First-principles data

PET-OMat-S (machine-learned potential) run on WC-type molybdenum phosphide, biaxially strained by -1.2% in the (0001) plane finished: min. optical phonon freq. at Γ (imag. as negative) = 380.4 cm-1
revTPSS run on Cs₂Ga₂Br₃Cl₃ (space group Fmm2) finished: calculated minimum vertical band gap = 1.985 eV
PET-OMAD-S+D3(BJ) (machine-learned potential) run on HfPtSe₄ (space group P2/m) (remark: without LO-TO splitting) finished: ω_max(Γ) = 231 cm-1
HSE06@PBE run on CdPb₃O₄, 2D form finished: calculated band-gap energy = 2.7 eV
GGA-PBE run on Li₂TaNbS₆ (space group R3), biaxially strained by -2% in the (0001) plane finished: average electron effective mass = 0.61 m_e
PET-OMAD-S (machine-learned potential) run on ZrTiSi₂ (space group P6̄m2) finished: average volume per atom = 17 Å3/atom
HSE run on Hf2S3Se (space group P3m1) finished: calculated minimum vertical band gap = 2.215 eV
PBE+U run on Sr₂TiMnO₆ (space group Fm3̄m) finished: average volume per atom = 12 Å3/atom
MACE-MPA-0 (machine-learned potential) run on Ni4AuCuSn2 (space group R-3m) finished: C44 = 27.66 GPa
GGA-PBEsol run on Sr₂HfSnO₆ (space group P4/mmm), initial space group P4/mmm finished: lattice parameter a = 4.089 Å, c-axis lattice parameter = 8.121 Å, mass per unit volume = 6.950 g/cm3, mean nearest-neighbour distance = 2.202 Å, minimum nearest-neighbour distance for Sn = 2.022 Å
DFT-LDA run on Mg₂AsCl (space group R3m) finished: calculated band-gap energy = 0.0 eV
GFN1-xTB (tight binding) run on LiPd7 (space group Fm-3m) finished: VRH shear modulus G = 22.35 GPa, Young's modulus E in the Hill approximation = 63.29 GPa, C11 = 145.3 GPa, C12 = 116.1 GPa, C44 = 29.70 GPa, Poisson's ratio from the Hill-averaged bulk and shear moduli = 0.416
r²SCAN run on Hg₄S₃Se (space group P3m1), lattice fixed to that of Cd₄S₃Se finished: VRH shear modulus G = 12.65 GPa, Young's modulus E in the Hill approximation = 35.56 GPa, C11 = 81.01 GPa, C12 = 57.60 GPa, C13 = 49.00 GPa, C33 = 92.43 GPa
PET-OMat-S (machine-learned potential) run on RuCoNi3Al5 (space group Amm2) finished: formation energy per atom = -0.7 eV per atom
PBEsol+SOC run on cubic lithium niobate finished: calculated band-gap energy = 1.6 eV; vs lab value: LiNbO3 (trigonal, R3c): band gap 4.0 eV
vdW-DF-C09 run on AgCuIn₄ (space group I422) finished: min. optical phonon freq. at Γ (imag. as negative) = 67.54 cm-1
GGA-PBEsol run on FeCo₃ (space group P3̄m1), ordered, space group P3̄m1, 25% unlike pairs finished: formation energy per atom = 0.1 eV per atom
r²SCAN run on MnP-type nickel monosilicide (space group Pnma) finished: DOS within ~0.2 eV of EF = 0.265 states/eV per atom
GGA-PBEsol run on Ba2InTaO6 (space group Fm-3m) finished: formation energy per atom = -2.8 eV per atom
MACE-MPA-0 (machine-learned potential) run on RhTi₅Al₆ (space group P4/mmm) finished: VRH shear modulus G = 71.22 GPa, Young's modulus E in the Hill approximation = 180.7 GPa, C11 = 230.7 GPa, C12 = 51.60 GPa, C13 = 109.7 GPa, C33 = 168.4 GPa
GGA-PBEsol run on Ti2ZrCN2 (space group I4/mmm), -1.5% biaxial strain in the (110) plane finished: DOS within ~0.2 eV of EF = 0.367 states/eV per atom, strain-induced change in total energy = 10.24 meV atom⁻¹, direction-averaged in-plane stress σip (positive for tension) = -10.61 GPa
GGA-PBEsol run on BaSrZr₂O₆ (space group R3m) finished: directional harmonic mean hole mass ⟨1/mh*⟩⁻¹ = 1.248 m_e
rSCAN run on Ge₄S₂SeTe (space group Pm) finished: directional harmonic mean hole mass ⟨1/mh*⟩⁻¹ = 0.517 m_e
GGA-PBE run on WMoS₄, 2D form, uniaxial Δa/a0 = -1.5%, with a the shortest lattice vector finished: valence band maximum below the vacuum level = 5.8 eV
PW91 run on ZrGeSi₂O₈ (space group C2), biaxially strained by -1.5% in the (100) plane (remark: doubtful) finished: directional harmonic mean hole mass ⟨1/mh*⟩⁻¹ = 3.140 m_e
CHGNet 0.3.0 (machine-learned potential) run on KLiO₈I₂ (space group R3̄m), pressurized to 7.5 GPa finished: average volume per atom = 14 Å3/atom
HSE06@PBE run on Mg₂H₂O₃, 2D form, isotropic in-plane strain of +1.5% finished: CBM depth below vacuum = 0.9 eV
HSE06@PBE run on moschelite (HgI) (space group I4/mmm) finished: calculated minimum vertical band gap = 2.590 eV
GGA-PBEsol run on Li₄MgZnSiGeO₈ (space group Pm), pressurized to 4.5 GPa finished: largest Ge–ligand distance in the first coordination shell = 1.767 Å, dilatation ΔV/V = -4.428 %
rev-vdW-DF2 run on In₃AlN₄ (space group Pm) finished: average electron effective mass = 0.07 m_e
r²SCAN+rVV10 run on HfSiN₂ (space group P4/mmm) finished: average volume per atom = 11 Å3/atom
PET-OMAD-S (machine-learned potential) run on rock-salt lead selenide (space group Fm3̄m) finished: average volume per atom = 28 Å3/atom; vs lab value: volume 28.45 Å³/atom (120 K, diffraction)